Simulation summary

Within r2SCAN, Ba2ZnF6 (I4/mmm) (-2% biaxial strain in the (110) plane) is found to have a computed smallest direct gap of 6.620 eV.

Hf₂Pt₂Co₂ZnGa (No. 115) (+2.25% uniaxial strain along [110]) was studied in PBEsol, where its lattice constant a equals 4.397 Å, its lattice constant c equals 6.076 Å, its density equals 14.15 g/cm³, its mean distance to the nearest neighbour equals 2.669 Å, its shortest distance from Hf to its first shell of neighbours equals 2.665 Å and its longest distance from Hf to its first shell of neighbours equals 2.680 Å.

Sr₄As₂O (No. 107) was studied in PBEsol, where its energy of formation equals -1.65 eV per atom.

Tl₂CdPbS₄ (No. 132) was studied in PBEsol, where its volume equals 23.6 Å³ per atom.

alpha-cristobalite silicon(IV) oxide was studied in sX-LDA, where its computed band gap equals 7.10 eV. Measurements on SiO2 (amorphous, fused silica) find a band gap of 9.0 eV (298 K).

Within PET-OMAD-S (machine-learned potential), Nb₃Au₂ (No. 139) (-1.5% uniaxial strain along [001]) is found to have a volume of 17.2 Å³ per atom. In experiments on unstrained Nb3Au2 (I4/mmm), the volume is 17.34 Å³/atom (diffraction).

Within PET-OMat-S (machine-learned potential), Ba2IrAl (R3m) is found to have an energy of formation of -0.39 eV per atom.

ScF3 (P63/mmc) was studied in BEEF-vdW, where its hole mass (harmonic mean over directions) equals 2.429 m_e.

Within TM, Ti₃HfC₄ (No. 65) (-3% biaxial strain in the (001) plane) is found to have a density of states within about 0.2 eV of the Fermi level of 0.144 states/eV per atom, an energy relative to the unstrained cell of 36.55 meV/atom and a mean in-plane stress, positive in tension of -19.06 GPa.

Within PBEsol, La₄ZnCdAs₈ (No. 121) (+1.5% uniaxial strain along [100]) is found to have a density of states within about 0.4 eV of the Fermi level of 0.286 states/eV per atom, an energy relative to the unstrained cell of 2.087 meV/atom and a uniaxial stress, positive in tension of 1.861 GPa.

Within LDA, Ge₄Sn₂STe₅ (No. 156) is found to have an energy of formation of -0.16 eV per atom.

Within TPSS, V₅Ru₃ (No. 123) (remark: doubtful: it includes the strain energy of another functional's geometry) is found to have an energy of formation of -0.30 eV per atom.

Sr₂Pd₃CuBi₄ (No. 115) was studied in SevenNet-0 (machine-learned potential), where its energy of formation equals -0.53 eV per atom.

Ba6Re2N6O (R-3) (-0.8% biaxial strain in the (0001) plane) was studied in PET-OMat-S (machine-learned potential), where its energy relative to the unstrained cell equals 1.123 meV/atom and its mean in-plane stress, positive in tension equals -1.012 GPa.

Ru₇Ge₃Si (No. 187) was studied in r2SCAN, where its density of states within about 0.4 eV of the Fermi level equals 0.773 states/eV per atom, its spin polarisation near the Fermi level equals -11.46 % and its largest spin moment on one atom equals 1.260 μB.

CrIr₇ (No. 225) (+3% biaxial strain in the (111) plane) was studied in PBEsol, where its density of states within about 0.2 eV of the Fermi level equals 0.921 states/eV per atom, its spin polarisation near the Fermi level equals 15.71 %, its largest spin moment on one atom equals 2.091 μB, its magnetocrystalline anisotropy per volume (positive for an easy axis) equals 0.181 MJ/m³, its orbital moment of the most magnetic element equals 0.095 μB and its energy relative to the unstrained cell equals 55.40 meV/atom.

SnGe4SiN8 (Pm) (+5.4% shear strain between [100] and [010]) was studied in r2SCAN, where its computed band gap equals 2.36 eV.

Within HSE06, TiWAl₁₀ (No. 149) (+0.5% biaxial strain in the (0001) plane) (remark: doubtful) is found to have a net moment of 0.11 μB per atom.

Within optPBE-vdW, MgCd2Sn2Se5 (R3m) (R3m order with 30% unlike pairs) (remark: doubtful: it includes the strain energy of another functional's geometry) is found to have an energy of formation of -0.63 eV per atom.

PbGa2Se2Te2 (Cccm) was studied in HSE06, where its volume equals 29.7 Å³ per atom.

Within r2SCAN, Sr₂TeSeV₄O₁₆ (No. 12) is found to have a shortest distance from O to its first shell of neighbours of 1.646 Å and a longest distance from O to its first shell of neighbours of 1.764 Å.

Fr₂AsOF₅ (No. 107) was studied in PBEsol (remark: doubtful: the cell isn't fully relaxed), where its elastic constant C13 equals 13.85 GPa, its elastic constant C33 equals 24.96 GPa, its elastic constant C44 equals 6.01 GPa, its Poisson's ratio (Hill average) equals 0.352, its longitudinal speed of sound in a polycrystal equals 2.145 km/s and its transverse speed of sound in a polycrystal equals 1.026 km/s.

geikielite (magnesium titanium trioxide) (No. 148) (-3% uniaxial strain along [0001]) was studied in SevenNet-l3i5+D3(BJ) (machine-learned potential), where its volume equals 10.1 Å³ per atom. In the lab, unstrained MgTiO3 (R-3) shows a volume of 10.25 Å³/atom (diffraction).

Within r²SCAN+rVV10, In₂Sn₃S₃Te₃ (No. 160) is found to have a density of states within about 0.4 eV of the Fermi level of 0.252 states/eV per atom.

InSc₃N₄ (No. 160) (+1.2% biaxial strain in the (0001) plane) was studied in GW (G0W0@r²SCAN), where its computed band gap equals 2.63 eV.

Pr2O3 (P-3m1) (-3.6% biaxial strain in the (11-20) plane) was studied in PBEsol, where its lattice constant a equals 3.715 Å, its lattice constant c equals 5.647 Å, its density equals 7.843 g/cm³, its mean distance to the nearest neighbour equals 2.303 Å, its shortest distance from O to its first shell of neighbours equals 2.264 Å and its longest distance from O to its first shell of neighbours equals 2.623 Å. When unstrained Pr2O3 (A-type (hexagonal La2O3 type), P-3m1) is measured, a = 3.85, c = 6 Å. When unstrained Pr2O3 (hexagonal, P-3m1) is measured, the density is 7.07 g/cm³ (printed as relative density).

Within N12, cadmium zirconate (CdZrO₃) (No. 167) is found to have a hole mass (harmonic mean over directions) of 2.327 m_e.

Ca₃In₂O₆ (No. 139) was studied in LDA, where its mean electron mass equals 0.30 electron masses.

YLuLa₂O₆ (No. 164) was studied in MACE-MPA-0 (machine-learned potential), where its bulk modulus equals 111 GPa.

Within PET-OMat-S (machine-learned potential), Ni8SbP2 (C2/m) (remark: without LO-TO splitting) is found to have a top optical phonon of 456 cm⁻¹.

platinum(IV) selenide (PtSe₂) (No. 205) was studied in SCAN, where its density of states within about 0.4 eV of the Fermi level equals 0.573 states/eV per atom.

Mg₃Cd₂HgSe₆ (No. 156) was studied in ωB97X, where its computed band gap equals 5.82 eV.